Simulation summary

At the r²SCAN level, In6AsSb5 (space group Pmm2) (remark: without LO-TO splitting) shows a maximum zone-center phonon frequency (no LO-TO splitting) of 205 1/cm.

At the SevenNet-l3i5 (machine-learned potential) level, tetragonal CrSiY (space group P4/nmm) (remark: not the ground state; without LO-TO splitting) shows a maximum zone-center phonon frequency (no LO-TO splitting) of 337 1/cm.

At the HISS level, Sc2AlGaN4 (space group C2/m) (remark: without LO-TO splitting) shows a maximum zone-center phonon frequency (no LO-TO splitting) of 724 1/cm.

At the r²SCAN level, hexagonal AlAsHNa (space group P6_3mc) (under 3 GPa) (remark: without LO-TO splitting) shows a maximum zone-center phonon frequency (no LO-TO splitting) of 1732 1/cm.

At the r²SCAN level, trigonal Al2Ga4P5Sb (space group P3m1) (remark: doubtful: differences from other cells or methods may come from unequal k-meshes, smearings or other settings; without LO-TO splitting) shows a maximum zone-center phonon frequency (no LO-TO splitting) of 444 1/cm.

At the MACE-MPA-0 (machine-learned potential) level, tetragonal Ag2MgSiTe4 (space group I-42m) (-3% equibiaxial strain in (100)) (remark: without LO-TO splitting) shows a maximum zone-center phonon frequency (no LO-TO splitting) of 320 1/cm.

According to HSE06, rhombohedral CrF6Y (space group R-3) (remark: without LO-TO splitting) has a maximum zone-center phonon frequency (no LO-TO splitting) of 649 1/cm.

At the PBEsol level, orthorhombic AsAuKRb (space group Ama2) (remark: without LO-TO splitting) shows a maximum zone-center phonon frequency (no LO-TO splitting) of 212 1/cm.

At the PBEsol level, cubic NbV4Zr (space group F-43m) (-0.5% strain applied along the [111] axis) (remark: without LO-TO splitting) shows a maximum zone-center phonon frequency (no LO-TO splitting) of 311 1/cm.

At the MACE-MPA-0 (machine-learned potential) level, CoS (space group F-43m) (remark: without LO-TO splitting) shows a maximum zone-center phonon frequency (no LO-TO splitting) of 335 1/cm.

At the PBEsol level, tetragonal AuKSe2 (space group P4/mbm) (remark: without LO-TO splitting) shows a maximum zone-center phonon frequency (no LO-TO splitting) of 227 1/cm. In experiments on it, the highest zone-centre phonon is 231 cm⁻¹ (far-infrared absorption).

At the PBEsol level, cubic AsCsK2 (space group Fm-3m) (remark: without LO-TO splitting) shows a maximum zone-center phonon frequency (no LO-TO splitting) of 117 1/cm.